{"formula": "Y2H2Se3S", "sg": "Pm", "xc": "HSE06+D3", "calculated band gap E_g [eV]": 2.70}
{"formula": "TiRuRhAl", "sg": "P4mm", "xc": "r²SCAN", "c44 [GPa]": 106.0, "Poisson's ratio (Hill)": 0.284, "longitudinal sound velocity v_l (polycrystalline) [km/s]": 6.679, "transverse acoustic velocity v_T in polycrystalline form [km/s]": 3.670, "θ_D^el [K]": 506.1}
{"formula": "TiAuAl", "sg": "P-6m2", "xc": "BEEF-vdW", "DOS near E_F (about ±0.2 eV) [states/eV per atom]": 0.844, "⟨v_F⟩ [10⁵ m/s]": 2.917, "energy per atom referenced to the F-43m structure [meV per atom]": -83.48}
{"formula": "Li2MgHfSe4", "sg": "P2/m", "xc": "WC", "remark": "doubtful", "conduction-band effective mass [m_e]": 0.38}
{"formula": "CdGa2Se2", "sg": "R-3m", "xc": "r²SCAN", "bulk modulus B [GPa]": 20}
{"formula": "Y3ZnIn2Al3", "sg": "P-62m", "xc": "PBEsol", "lowest ω_opt(Γ) (< 0 if imaginary) [cm^-1]": 85.04, "basal-plane resistivity due to electron-phonon scattering at 300 K [μΩ·cm]": 29.27, "c-axis electron-phonon resistivity at 300 K [μΩ·cm]": 43.75, "electron-phonon interaction constant lambda": 0.350, "electronic mean free path ℓ at 300 K [nm]": 6.467}
{"formula": "ZrTiPd2Cu2In2", "sg": "P-4m2", "xc": "LDA", "DOS near E_F (about ±0.2 eV) [states/eV per atom]": 0.446}
{"formula": "GaAl5P5As", "sg": "Cm", "xc": "PET-OMat-S (machine-learned potential)", "θ_D^el [K]": 481.1}
{"formula": "YSn", "sg": "Cmcm", "xc": "r²SCAN", "DOS near E_F (about ±0.2 eV) [states/eV per atom]": 0.507, "⟨v_F⟩ [10⁵ m/s]": 4.908}
{"formula": "InBiSe2", "sg": "R3m", "xc": "RPA@r²SCAN", "formation enthalpy [eV/atom]": -0.39}
{"formula": "MgO", "sg": "Fm-3m", "case": "+4.5% shear strain between [001] and [110]", "experimental value": "unstrained MgO (rocksalt, Fm-3m): highest zone-centre phonon = 396 cm⁻¹ (single crystal, 300 K, infrared spectroscopic ellipsometry)", "xc": "LDA", "remark": "without LO-TO splitting", "highest-frequency Γ mode without LO–TO splitting [cm^-1]": 418}
{"formula": "PtAg2CuAl4", "sg": "P3m1", "xc": "MS2", "remark": "doubtful: it includes the strain energy of another functional's geometry", "formation enthalpy [eV/atom]": -0.34}
{"formula": "Ga6P3SbAs2", "sg": "Cm", "xc": "GFN1-xTB (tight binding)", "transverse acoustic velocity v_T in polycrystalline form [km/s]": 2.683, "θ_D^el [K]": 308.8}
{"formula": "AgAsSe", "sg": "Pnma", "xc": "PBEsol", "formation enthalpy [eV/atom]": -0.02}
{"formula": "Pb3HgSnS5", "sg": "R3m", "xc": "r²SCAN", "V/N [Å3/atom]": 25.0}
{"formula": "Y2PdCdAl4", "sg": "Amm2", "xc": "r²SCAN", "ρ(300 K) [μΩ·cm]": 38.1}
{"formula": "Pd3Au3Cu3In2Sn", "sg": "P-1", "xc": "PBEsol", "formation enthalpy [eV/atom]": -0.25}
{"formula": "ZrPdGeSi", "sg": "Pmn21", "xc": "PBEsol+DMFT", "largest long-lived d-shell local moment in the paramagnetic state [μ_B]": 0.025, "highest instantaneous on-site magnetic moment of the d electrons [μ_B]": 0.765, "mass enhancement m*/m": 1.005}
{"formula": "Au2TeSe", "sg": "Cmc21", "xc": "vdW-DF3-opt1", "remark": "doubtful: it includes the strain energy of another functional's geometry", "formation enthalpy [eV/atom]": 0.10}
{"formula": "Co2Si", "sg": "Fm-3m", "case": "+2% biaxial strain in the (001) plane", "experimental value": "unstrained Co2Si (Pnma): volume = 10.89 Å³/atom (diffraction)", "xc": "r²SCAN+rVV10", "V/N [Å3/atom]": 12.1}
{"formula": "KNaAsH", "sg": "P3m1", "xc": "PBEsol", "calculated band gap E_g [eV]": 0.72}
{"formula": "Al5PAs2Sb2", "sg": "R3m", "xc": "PET-MAD-S 1.6 (machine-learned potential)", "G_H [GPa]": 34.71, "VRH Young's modulus [GPa]": 87.74, "c11 [GPa]": 110.7, "c12 [GPa]": 38.51, "c13 [GPa]": 32.45, "c33 [GPa]": 129.5}
{"formula": "LuGaAl2O6", "sg": "R3m", "xc": "HSE06", "calculated band gap E_g [eV]": 4.64}
{"formula": "CuC4N3", "sg": "Ima2", "xc": "r²SCAN+D3(BJ)", "remark": "doubtful: it relaxed to a cell whose proportions differ from the given one's by over 8%; without LO-TO splitting", "highest-frequency Γ mode without LO–TO splitting [cm^-1]": 2297}
{"formula": "Ag2CuSn", "sg": "Amm2", "xc": "HSE06", "remark": "doubtful: it includes the strain energy of another functional's geometry", "formation enthalpy [eV/atom]": 0.15}
{"formula": "V2Co3Al", "sg": "P4/mmm", "xc": "PBEsol", "unit-cell parameter a [angstrom]": 2.850, "cell length c [angstrom]": 8.572, "crystallographic density D_x [g/cm^3]": 7.289, "mean nearest-neighbor separation [angstrom]": 2.450, "average distance from Co to its 14 nearest neighbors [angstrom]": 2.634}
{"formula": "hexagonal InGaO3", "case": "+1.5% shear strain between [0001] and [11-20]", "xc": "r²SCAN+D4", "lowest ω_opt(Γ) (< 0 if imaginary) [cm^-1]": 87.13, "mean high-frequency relative permittivity": 4.072, "isotropically averaged refractive index n(λ → ∞)": 2.018}
{"formula": "B3Al3P2Sb4", "sg": "P3m1", "xc": "HSE06", "formation enthalpy [eV/atom]": 0.22}
{"formula": "TiSnS2Se2", "sg": "P1", "xc": "HSE06+D3(BJ)", "V/N [Å3/atom]": 21.6}
{"formula": "Ra4SrO5", "sg": "I4/m", "xc": "SOGGA", "calculated band gap E_g [eV]": 1.89}
{"formula": "MgGa2Se4", "sg": "P-42m", "xc": "PET-OMat-S (machine-learned potential)", "V/N [Å3/atom]": 26.2}
{"formula": "Ge2S3", "sg": "R-3", "case": "-2% uniaxial strain along [0001]", "xc": "r²SCAN+rVV10", "calculated band gap E_g [eV]": 0.38}